Computed values

Crystal; Symmetry; System; measured; Method; Remark; Result
SnGe4Te5; Cm; -; -; PET-OMat-S (machine-learned potential); -; volume per atom 29.5 A^3/atom
tetragonal MoO6Re; No. 129; -; -; PBE; -; "crystallographic density Dx 5.693 g/cm³; a 5.335 Å; cell length c 7.752 Å"
SnSi7; R3; at 1.5 GPa; -; PBEsol; without LO-TO splitting; ω_max(Γ) 485 cm-1
tetragonal Ge2SiTa; No. 115; -; -; PBEsol; -; "crystallographic density Dx 6.352 g/cm³; average nearest-neighbor distance 2.446 Å; a 3.898 Å; cell length c 6.096 Å; mean bond length between the Ta site and its 4 nearest neighbours 2.534 Å"
Hf2S6Ti; -; freestanding sheet, -0.75% biaxial strain in its plane; -; PBEsol; -; VBM depth below vacuum 6.03 eV
Ti3ReS8; P-6m2; at 0.5 GPa; -; WC; -; electronic DOS in a window of about ±0.4 eV centered on the Fermi energy 0.416 states/eV per atom
cubic CsI3Pb; No. 221; on the lattice of CsPbBr3; -; PBEsol; -; "average nearest-neighbor distance 3.176 Å; mean bond length between the I site and its 2 nearest neighbours 2.933 Å"
trigonal GeSi2Sn; No. 156; -0.75% uniaxial strain along [1-100]; -; PET-OMAD-S (machine-learned potential); without LO-TO splitting; ω_max(Γ) 439 cm-1
rhombohedral HfO6SnZn2; No. 146; -; -; LDA; -; electron effective mass 0.29 m_0
tetragonal O2Si; No. 92; at 4 GPa; O2Si (P42/mnm) at ambient pressure: optical gap = 8.75 eV (single crystal, 290 K, optical absorption threshold); vdW-DF; -; computed direct gap Eg,dir 5.813 eV
Ba3HfSn2S9; Cmmm; -; -; PBEsol; -; computed Eg 0.00 eV
rhombohedral Al4NiRu; No. 166; -; -; PET-OMat-S (machine-learned potential); -; min. optical phonon freq. at Γ (imag. as negative) 94.56 cm-1
trigonal Al3AsNP; No. 156; -2.4% biaxial strain in the (0001) plane; -; PBE; -; volume per atom 17.4 A^3/atom
TlGaBi2; P4/mmm; at 1.5 GPa; -; revPBE; -; volume per atom 30.0 A^3/atom
tetragonal GeN8Si5; No. 82; +0.75% uniaxial strain along [110]; -; GFN1-xTB (tight binding); -; "elastic strain energy 0.505 meV atom⁻¹; applied uniaxial stress (σ > 0 for tension) 2.030 GPa"
monoclinic BeS4Sr; No. 14; -; -; PBE; -; computed Eg 0.86 eV
trigonal Te; No. 152; -2% biaxial strain in the (0001) plane; unstrained Te (crystalline tellurium, P3121): highest zone-centre phonon = 142 cm⁻¹ (Raman scattering); PBE+D3(BJ); without LO-TO splitting; ω_max(Γ) 126 cm-1
hexagonal Pt2Si3; No. 194; -0.75% biaxial strain in the (0001) plane; -; revPBE; -; computed Eg 0.00 eV
orthorhombic NbO6Pb2Sc; No. 25; -; -; rev-vdW-DF2; -; "crystallographic density Dx 7.764 g/cm³; average nearest-neighbor distance 2.053 Å; a 4.031 Å; unit cell dimension b 8.110 Å; cell length c 4.241 Å; mean bond length between the Sc site and its 5 nearest neighbours 2.073 Å"
tetragonal Ba2O9Sn3Sr; No. 123; -; -; r2SCAN; -; volume per atom 13.9 A^3/atom
Fe9CoPtPd; Pm; -; -; EAM (force field); -; "shear modulus (VRH average) 79.48 GPa; aggregate Young's modulus Y (VRH) 210.2 GPa; Poisson's ratio (Hill) 0.322; longitudinal sound velocity vl (polycrystalline) 5.465 km/s; polycrystalline transverse sound velocity 2.800 km/s; θD from the mean sound velocity 410.4 K"
monoclinic Ge3O8Zr; No. 8; -; -; PW91; doubtful: it includes the strain energy of another functional's geometry; formation energy per atom -1.88 eV/atom
monoclinic MoO6W; No. 11; -3% uniaxial strain along [001], other dimensions held; -; PBE; -; hole effective mass mh* harmonically averaged over directions 1.730 m_0
AuCu3-type YIn3; Pm-3m; -; -; SCAN; doubtful; average electron speed at the Fermi level 7.032 10⁵ m/s